{"compound": "Al2GaGeMn2", "space_group": "P4mm, #99", "method": "PW91", "calculated band-gap energy [eV]": 0.00}
{"compound": "CuO2Zn", "space_group": "P3m1, #156", "method": "DFT-PBEsol", "remark": "without LO-TO splitting", "highest-frequency Γ mode without LO–TO splitting [cm⁻¹]": 485}
{"compound": "InSc2", "space_group": "P63/mmc, #194", "method": "PBE+rVV10L", "density of states within about 0.2 eV of the Fermi energy [states/eV per atom]": 1.366}
{"compound": "O5SbTa", "space_group": "Amm2, #38", "method": "TPSS", "hole conductivity effective mass (directional harmonic mean) [m_0]": 1.998}
{"compound": "Ge2Si", "space_group": "C2/m, #12", "method": "Tersoff (force field)", "mean atomic volume [A^3/atom]": 21.7}
{"compound": "Al2CTe", "space_group": "R3m, #160", "method": "DFT (r2SCAN)", "calculated band-gap energy [eV]": 0.17}
{"compound": "tricobalt boride (Co3B)", "space_group": "P-3m1, #164", "method": "DFT-PBE", "E_form [eV/atom]": 0.04}
{"compound": "calcium zirconium oxide (CaZrO3)", "space_group": "P4mm, #99", "method": "GW (G0W0 from PBE)", "calculated band-gap energy [eV]": 5.01}
{"compound": "In3GaAs4", "space_group": "P-43m", "system": "+1.6% uniaxial strain along [111]", "method": "hybrid DFT (HSE06)", "calculated smallest direct gap [eV]": 0.229, "measured": "unstrained In3GaAs4 (alloy, F-43m): band gap = 0.57 eV (13 K, photoluminescence)"}
{"compound": "Cd3SeTe2", "space_group": "P-3m1, #164", "method": "PET-OMAD-S (machine-learned potential)", "mean atomic volume [A^3/atom]": 25.4}
{"compound": "BrFN2Ti2", "system": "2D sheet, +1% biaxial strain in its plane", "method": "DFT-PBEsol", "lowest zone-center optical phonon frequency (negative if imaginary) [cm⁻¹]": -160.0}
{"compound": "CuAu-ordered copper indium selenide", "system": "+3% uniaxial strain along [001]", "method": "PBE+D3(BJ)", "mean atomic volume [A^3/atom]": 24.6, "measured": "unstrained CuInSe2 (I-42d): volume = 24.26 Å³/atom (diffraction)"}
{"compound": "berthierite (FeSb2S4)", "space_group": "Pnma", "method": "DFT (r2SCAN)", "remark": "doubtful", "mean atomic volume [A^3/atom]": 20.4, "measured": "volume = 21.77 Å³/atom (diffraction)"}
{"compound": "ordered PbZr0.5Ti0.5O3", "space_group": "R3m, #160", "system": "-3% uniaxial strain along [0001]", "method": "DFT-PBEsol", "remark": "doubtful", "conduction-band effective mass [m_0]": 0.50}
{"compound": "Al2Ga3InN6", "space_group": "Cm, #8", "method": "PET-OMAD-S (machine-learned potential)", "remark": "without LO-TO splitting", "highest-frequency Γ mode without LO–TO splitting [cm⁻¹]": 749}
{"compound": "Si3C2Ge", "space_group": "Imm2", "method": "vdW-DF-C09", "E_form [eV/atom]": 0.11}
{"compound": "TaNbP2", "space_group": "Imm2", "system": "Imm2 order with 33% unlike pairs", "method": "PET-OMat-S+D3(BJ) (machine-learned potential)", "E_form [eV/atom]": -1.03}
{"compound": "wurtzite indium(III) nitride", "method": "MACE-MPA-0+D3(BJ) (machine-learned potential)", "C44 [GPa]": 48.44, "Hill-averaged Poisson ratio": 0.313, "Vickers hardness HV from an empirical formula [GPa]": 7.752, "polycrystalline longitudinal sound velocity [km/s]": 5.284, "shear sound speed (polycrystalline) [km/s]": 2.755, "elastic-constant Debye temperature TD [K]": 365.6, "measured": "Vickers hardness = 11.2 GPa, Debye temperature = 660 K (wurtzite, calorimetric, calorimetry); InN (P63mc): C44 = 55 GPa (film, grazing-incidence inelastic x-ray scattering)"}
{"compound": "Al5InN6", "space_group": "P3m1, #156", "system": "-1.6% biaxial strain in the (0001) plane", "method": "DFT (LDA)", "strain along the (0001) plane normal [%]": 0.949}
{"compound": "FeH2MnO4", "space_group": "Pmc21, #26", "system": "at 4 GPa", "method": "SCAN", "magnetic moment [μB/atom]": 0.12}
{"compound": "Al5Pt", "space_group": "P4/mmm, #123", "method": "EAM (force field)", "mean atomic volume [A^3/atom]": 15.9}
{"compound": "Al2BInP4", "space_group": "P3m1, #156", "method": "PBEsol+D3(BJ)", "mean atomic volume [A^3/atom]": 18.9}
{"compound": "MoCrN", "space_group": "P4/nmm", "method": "DFT-PBE", "E_form [eV/atom]": -0.27}
{"compound": "Ni4Pd3Pt4Si5", "space_group": "Pm, #6", "system": "+1.5% shear strain between [010] and [001]", "method": "DFT-PBEsol", "density of states within about 0.4 eV of the Fermi energy [states/eV per atom]": 0.493, "E_strained − E_unstrained [meV per atom]": 0.700, "shear stress [GPa]": 1.101}